tetragonal intermetallic MoCrAl(110) surface (I4mm, #107), film thickness 6.6 Å
functional: r2SCAN meta-GGA
remark: doubtful
workfunction: 4.88 eV

monoclinic Zr$_{6}$CN$_{5}$ (P2/m, #10), neutral nitrogen interstitial ($\mathrm{N_{i}}$), 24-site supercell
functional: DFT (PBEsol)
electronic density of states near the Fermi level (within about 0.4 eV): 0.264 states/eV per atom

cubic magnesium zinc oxide (MgZn$_{3}$O$_{4}$) (Pm$\bar{3}$m, #221)
functional: DFT-LDA
calculated band gap: 1.50 eV
measured: Mg0.25Zn0.75O (alloy, wurtzite, P63mc): band gap 3.8 eV (film, 300 K, optical absorption)

rhombohedral MgSnN$_{2}$ (magnesium tin nitride) (R3m, #160), neutral magnesium on the tin site (MgSn), 64-site supercell
functional: DFT-LDA
average outward breathing displacement of the defect's nearest neighbours: 0.005 Å
largest displacement magnitude among host-lattice atoms: 0.073 Å

rhombohedral GeSb$_{2}$STe$_{3}$ (R3m, #160), gallium replacing germanium (GaGe), 1-in-4 replacement
functional: SevenNet-0 (machine-learned potential)
remark: doubtful: it includes the strain energy of another functional's geometry
substitutional energy: -0.11 eV

monoclinic BiSbSeTe$_{2}$ (C2/m, #12), ultrathin sheet, 3L
functional: r²SCAN+rVV10
ionisation energy: 4.95 eV

tetragonal yttrium indium nitride (Y$_{2}$InN$_{3}$) (I4/mmm, #139), neutral vacant nitrogen site (VN) (next to 1 In and 5 Y), 30-site supercell
functional: DFT (PBEsol)
average outward breathing displacement of the defect's nearest neighbours: 0.070 Å
largest displacement magnitude among host-lattice atoms: 0.141 Å

hexagonal niobium tungsten carbide (NbWC$_{2}$) (P$\bar{6}$m2, #187), neutral vacant tungsten site (VW), 32-site supercell
functional: DFT (PBEsol)
electronic density of states near the Fermi level (within about 0.4 eV): 0.284 states/eV per atom

tetragonal intermetallic AuTl$_{2}$(101) surface (I4/mcm, #140), film thickness 4.5 Å
functional: optB88-vdW
workfunction: 3.60 eV

K6Au2Si3Ge5 (Pm)
functional: optB88-vdW
hole effective mass (harmonic mean over directions): 0.494 m0

V3Ga (Cmmm)
functional: DFT (PBE)
formation energy: -0.08 eV/atom

Sr2CuO3 (Immm)
functional: SevenNet-l3i5 (machine-learned potential)
formation energy: -2.09 eV/atom